Computed values

monoclinic Cu2GeSTeSe (P21) by PBE0-1/3+SOC -> computed E_g^dir 2.200 eV
hexagonal ZrAu3 (P63/mmc) by optB86b-vdW -> volume 18.4 A^3/atom
Ti2MoGeSi5 (C2) by HSE06 -> density of states N(E) averaged over approximately E_F ± 0.2 eV 0.224 states/eV per atom
TiMoSi (P-62m) by PET-OMat-S (machine-learned potential) -> incompressibility 184 GPa
rhombohedral Zn3Mg2STe4 (R3m) by r2SCAN+rVV10 -> electron effective mass m* 0.18 m_e
tetragonal TaPd (P4/nmm) by r2SCAN (remark: without LO-TO splitting) -> highest optical phonon frequency at Γ 197 cm^-1
tetragonal Mg2CdZnTe4 (P-4m2), +3% isotropic strain within the (110) plane by LDA+U -> min. optical phonon freq. at Γ (imag. as negative) 32.12 cm^-1
triclinic SrGaB2S5O (P1) by r2SCAN -> computed energy gap 0.00 eV
trigonal Ge2S3Se (P-3m1) by r2SCAN -> electron effective mass m* 0.38 m_e
trigonal Sc2InN3 (P-3m1), -2.4% isotropic strain within the (0001) plane by r2SCAN -> length of lattice vector a 3.162 angstrom, c 7.931 angstrom, ρ 5.967 g/cm3, average nearest-neighbor distance 2.238 angstrom, shortest Sc–X distance (X in the first shell) 2.222 angstrom, longest Sc bond length in the first coordination shell 2.248 angstrom
beta-GaS (P63/mmc), +2% uniaxial strain along [11-20] by SevenNet-0+D3(BJ) (machine-learned potential) -> volume 21.4 A^3/atom; vs experimental value: unstrained GaS (P63/mmc): volume 21.57 Å³/atom (diffraction)
orthorhombic HfVPt2 (Imma) by r2SCAN (remark: doubtful: the cell and its end members may not have kept one structure) -> HfPt–VPt mixing energy (P4/nmm endmembers as reference) 65.62 meV per atom
RuGe2 (C2/m) by r2SCAN+rVV10 -> volume 15.4 A^3/atom
tetragonal Ag2ZnPbS4 (I-4) by PET-OMat-S (machine-learned potential) -> incompressibility 52 GPa
ZnGa3Al4 (Imm2) by PET-OMAD-S (machine-learned potential) -> incompressibility 65 GPa
rhombohedral In6GaP2As5 (R3m) by r2SCAN -> length of lattice vector a 4.234 angstrom, c 72.80 angstrom, ρ 5.268 g/cm3, average nearest-neighbor distance 2.572 angstrom
BaV2PdO8 (P-3) by PBEsol -> reciprocal of the direction-averaged inverse hole effective mass 2.375 m_e, arithmetic mean of the Voigt and Reuss shear moduli 31.04 GPa, modulus of elasticity (Hill average) 73.93 GPa, elastic constant C11 70.34 GPa, elastic constant C12 9.43 GPa
tetragonal ZrPdGe2 (P4/nmm) by HSE06 -> volume 17.2 A^3/atom
PbSnS2 (Amm2) by r2SCAN+rVV10+SOC -> volume 24.8 A^3/atom
tetragonal LiIn2SbTe2 (I-4m2), +0.75% isotropic strain within the (110) plane by PBEsol (remark: without LO-TO splitting) -> highest optical phonon frequency at Γ 327 cm^-1
cubic ZrAuGa (F-43m) by PET-OMAD-S (machine-learned potential) -> volume 20.1 A^3/atom
rhombohedral WS2, ε_[11-20] = +0.5%, uniaxial by HSE06+D3(BJ) -> computed E_g^dir 2.305 eV; vs experimental value: unstrained WS2 (3R, R3m): smallest direct gap 2.06 eV (77 K, A exciton transition energy, exciton binding not added)
CaHgSe2 (R-3m) by AM05 -> min. optical phonon freq. at Γ (imag. as negative) 80.73 cm^-1
orthorhombic YSF (Pnma) by PBEsol -> min. optical phonon freq. at Γ (imag. as negative) 67.33 cm^-1, lattice thermal conductivity at 300 K, averaged over x, y and z 6.598 W/m·K, orientation-averaged phonon thermal conductivity at 300 K for isotopically pure material 6.607 W/m·K